Cd₂ZnTe₃ in Cm, [001] axis strained uniaxially by +1%
functional: DFT-PBE
lattice constant a: 23.79 Å
lattice constant b: 4.558 Å
lattice constant c: 8.016 Å
density: 5.469 g/cm³
mean distance to the nearest neighbour: 2.760 Å
shortest distance from Zn to its first shell of neighbours: 2.697 Å

CeNi₄Cd in F4̄3m, [001] axis strained uniaxially by -0.75%
functional: DFT-PBE
energy relative to the unstrained cell: 0.293 meV/atom
uniaxial stress, positive in tension: -0.781 GPa

MnCoPdNi in Pmmm
functional: DFT-PBEsol
net moment: 1.37 μB per atom

Ge5Si7 in Cm
functional: HSE06@PBE
calculated band gap: 1.08 eV

Sr₂VO₃F in P4/nmm
functional: PBE+U
energy of formation: -3.16 eV per atom

WVO₄ in I4̄m2, under 5 GPa pressure
functional: PET-MAD-S 1.6 (machine-learned potential)
volume: 10.1 Å³ per atom

MgCdZn2O4 in P3m1, +1% biaxial strain in the (11-20) plane
functional: DFT-PBE
hole mass (harmonic mean over directions): 0.737 m_e

TiCo₆Si₂Ge₄ in P6̄m2
functional: MACE-MPA-0 (machine-learned potential)
bulk modulus: 190 GPa

RuIrCo2 in P4/mmm
functional: DFT-PBEsol
remark: without LO-TO splitting
top optical phonon: 230 cm⁻¹

AlB₃As₄ in P4̄3m
functional: hybrid DFT (HSE06)
calculated band gap: 1.56 eV

GeSi₃ in R3m
functional: DFT-PBE
shear modulus (Hill average): 59.69 GPa
Young's modulus (Hill average): 144.0 GPa
elastic constant C11: 168.8 GPa
elastic constant C12: 42.84 GPa
elastic constant C13: 33.80 GPa

Sn₂Ge₂Se₃Te in Pm
functional: HSE06@PBE
calculated smallest direct gap: 0.945 eV

HfZr₂O₆ in P3̄m1, under 8 GPa pressure
functional: DFT-PBEsol
hole mass (harmonic mean over directions): 0.700 m_e

TaNbP₂ in Imm2
functional: PET-MAD-S 1.6+D3(BJ) (machine-learned potential)
energy of formation: -1.11 eV per atom

AsSbSe₂Te in R3m
functional: SevenNet-0+D3(BJ) (machine-learned potential)
shear modulus (Hill average): 11.55 GPa
Young's modulus (Hill average): 32.03 GPa
elastic constant C11: 60.02 GPa
elastic constant C12: 39.22 GPa
elastic constant C13: 41.06 GPa
elastic constant C33: 62.29 GPa

NiClI, 2D form
functional: PET-OMat-S (machine-learned potential)
lowest optical phonon at the zone centre (negative if imaginary): 105.2 cm⁻¹

Pb₃F₅I in Cmc2₁, [010], [100] shear strain component = +2.4%
functional: SevenNet-l3i5 (machine-learned potential)
remark: doubtful: it relaxed to a cell whose proportions differ from the given one's by over 8%
energy relative to the unstrained cell: 0.469 meV/atom
shear stress: 0.270 GPa

B1 InN
functional: DFT-PBE
longitudinal speed of sound in a polycrystal: 5.898 km/s
transverse speed of sound in a polycrystal: 3.419 km/s
elastic Debye temperature: 477.8 K
experimental value: InN (P63mc): Debye temperature 660 K (298 K)

TiBr₄ in C2/c, (001)-plane biaxial strain: +2.4%, cell clamped out of plane
functional: PET-MAD-S 1.6+D3(BJ) (machine-learned potential)
energy relative to the unstrained cell: 2.347 meV/atom
mean in-plane stress, positive in tension: 0.477 GPa

NiAs-type CrSb in P6₃/mmc, +2% strain along the [112̄0] axis, no transverse cell relaxation
functional: PBE+rVV10L
net moment: 1.43 μB per atom

GaAlN₂ in Cm, [010] axis strained uniaxially by +1%
functional: HSE06@PBE
calculated smallest direct gap: 4.272 eV

Ru in Im3̄m
functional: DFT (r2SCAN)
volume: 13.9 Å³ per atom
experimental value: Ru (P63/mmc): volume 13.57 Å³/atom (diffraction)

BN, 2D form, isotropic in-plane strain of +1.5%
functional: DFT (r2SCAN)
calculated smallest direct gap: 5.279 eV

GaAl₂As₂P in P3m1
functional: PET-OMAD-S (machine-learned potential)
volume: 22.0 Å³ per atom